Calculated properties

compound & symmetry & theory & average volume per atom [Å³/atom] & experiment \\
\hline
Zr₄Ag & I4/mmm & DFT (r2SCAN) & 21.9 & - \\
C₁₅H₁₈N₄ & P-1 & r²SCAN+rVV10 & 8.6 & - \\
La₃Mn₂Ge₇ & Cmmm & DFT (r2SCAN) & 21.4 & - \\
Nb₂Se₃ & P2₁/m & r²SCAN+rVV10 & 22.0 & volume 20.02 Å³/atom (diffraction) \\
C6H8Br2O2S & P-1 & r²SCAN+rVV10 & 11.9 & volume 12.26 Å³/atom (100 K, diffraction) \\
Ba₈Ag₂In₃ & Cmmm & DFT (r2SCAN) & 44.8 & - \\
SrMgZn2Ge2 & P-3m1 & DFT (r2SCAN) & 20.8 & - \\
LaMgCo & P-62m & DFT (r2SCAN) & 23.3 & - \\
CrAu₈In₂ & Immm & DFT (r2SCAN) & 18.6 & - \\
alpha-Cd3P2 & P42/nmc & DFT (r2SCAN) & 23.8 & Cd3P2 (Pn-3m): volume 22.25 Å³/atom (diffraction) \\
Ca₃Pt₃Cu & Cmcm & DFT (r2SCAN) & 21.3 & - \\
ZnWF₆ & R-3 & r²SCAN+U & 13.2 & - \\